Simulation summary

SrPtZn (P-6m2), Ni_Zn, 1 in every 8 substituted by HSE06 hybrid DFT -> average DOS within approximately ±0.4 eV of the Fermi level 0.363 states/eV per atom
K2SrPbGe2O7 (P3) by MACE-MPA-0 (machine-learned potential) -> E_f -1.9 eV per atom
RbHg2InTe4 (I222) by HSE06 hybrid DFT -> lattice parameter a 7.384 Å, b lattice parameter 9.083 Å, lattice parameter c 9.718 Å, calculated density 5.666 g/cc, average nearest-neighbor distance 2.831 Å, minimum nearest-neighbour distance 2.653 Å
In5GaP5As (Cm), Si_In (site 1 of 5), 1 in every 15 substituted by HSE06 hybrid DFT -> calculated widest band gap in the vicinity of the Fermi level 1.243 eV, calculated HOMO-LUMO energy gap ΔE_HL 0.000 eV
CsTlTeSe2(001) surface (C2/m), 9.0 Å slab by DFT (PBEsol) (remark: doubtful) -> vacuum work function 3.6 eV
TiMo3(010) surface (P21/m), 8.8 Å slab by EAM (force field) -> surface energy 1.9 J m-2
InGa4N2As3(11-20) surface (R3m), 5.6 Å slab by DFT (PBEsol) (remark: doubtful: the cell's symmetry or starting geometry may have kept it from a lower structure) -> CBM depth below vacuum 4.5 eV
wolframite-type NiMoO4, Li_Ni, x_Li = 25% by r2SCAN meta-GGA (remark: not the ground state) -> lattice parameter a 4.558 Å, b lattice parameter 5.654 Å, lattice parameter c 4.839 Å, average distance from the impurity site to the 6 nearest atoms 2.103 Å, volume change per atom -0.904 %
Zn8BS9 (Cm), near pair by DFT-LDA (remark: doubtful: it includes the strain energy of another functional's geometry) -> pairwise interaction energy ΔE_int (positive = repulsive) -0.709 eV
Sr2SnO2S2(010) surface (C2/m), 9.5 Å slab by PBEsol+D3(BJ) -> ionization energy 3.7 eV
ScPd5Ag2 (I4/mmm) by MACE-MPA-0 (machine-learned potential) -> atomic volume 16 Å^3/atom
CaF2 (Fm-3m), Bi substituting for Ca, 1 in 8 by DFT-LDA (remark: doubtful: it includes the strain energy of another functional's geometry) -> substitutional energy 8.2 eV
RbAuC2 (P4/mmm), (110) surface, 12.6 Å film by mBEEF -> CBM depth below vacuum 2.7 eV
GaAl2BP4(11-20) surface (P3m1), 7.4 Å slab by DFT (PBEsol) -> CBM depth below vacuum 4.0 eV
MoP2 (Cmc21), As substituting for P (5-fold site), 4.17% As by DFT (PBEsol) -> average DOS within approximately ±0.4 eV of the Fermi level 0.176 states/eV per atom
La5YAs6 (C2/m) by DFT (PBEsol) -> average DOS within approximately ±0.4 eV of the Fermi level 0.177 states/eV per atom
HfTiZrNi4Si4 (Imm2) by r2SCAN meta-GGA -> calculated density 7.395 g/cc, average nearest-neighbor distance 2.408 Å, lattice parameter a 3.777 Å, b lattice parameter 6.365 Å, lattice parameter c 12.42 Å, mean nearest-neighbour (NN) distance of hafnium for a coordination number of 12 2.759 Å
Ag2SiS3(100) surface (Cmc21), 17.1 Å slab by r2SCAN meta-GGA -> calculated minimum direct band gap 2.064 eV
Ba2Sc2Sb2P(100) surface (I4/mmm), 4.9 Å slab by MACE-MPA-0 (machine-learned potential) -> surface energy 0.5 J m-2
V2O5 (P21/c), N_O (site 3 of 3), x_N = 10% by r²SCAN0 (remark: doubtful) -> calculated widest band gap in the vicinity of the Fermi level 3.033 eV; vs expt.: undoped V2O5 (orthorhombic layered (Pmmn)): optical gap = 2.38 eV (optical reflectance)
PuAl4 (Imma) by DFT-LDA (remark: not the ground state) -> net spin moment 1.1 Bohr magnetons per atom
MgCu2Zn4 (I4/mmm) by HSE06 hybrid DFT -> average DOS within approximately ±0.4 eV of the Fermi level 0.255 states/eV per atom
Ga2PAs (P-4m2) by r2SCAN meta-GGA -> calculated widest band gap in the vicinity of the Fermi level 1.565 eV, calculated HOMO-LUMO energy gap ΔE_HL 1.565 eV; vs expt.: Ga2PAs (alloy, F-43m): band gap = 2.0 eV (300 K)
Co2Al2Si (P-3m1), In_Al, 1 in every 12 substituted by mBEEF (remark: doubtful: it includes the strain energy of another functional's geometry) -> substitutional energy 1.3 eV